DFT results

Task: estimate the DFT-PBE result for the (110) face of orthorhombic tridymite (silicon(IV) oxide) [C2221, #20] (thickness t = 8.8 Å).
Answer: EA 4.53 eV
As measured, SiO2 (amorphous) has an electron affinity of 0.9 eV (298 K).

Task: estimate the rev-vdW-DF2 result for a nanosheet of alpha-germanium(II) selenide [Pnma, #62] (3 monolayers).
Answer: EA 3.82 eV
In the lab, GeSe (Pnma) shows an electron affinity of 4.27 eV (ionisation energy less the band gap).

Task: estimate the revPBE result for the (010) face of orthorhombic Ga1 N3 Sc2 [Immm, #71] (thickness t = 8.9 Å).
Answer: EA 2.98 eV

Task: estimate the DFT-r2SCAN result for the (11-20) face of trigonal Al1 As1 Ga1 N1 [P3m1, #156] (thickness t = 7.1 Å).
Answer: EA 4.35 eV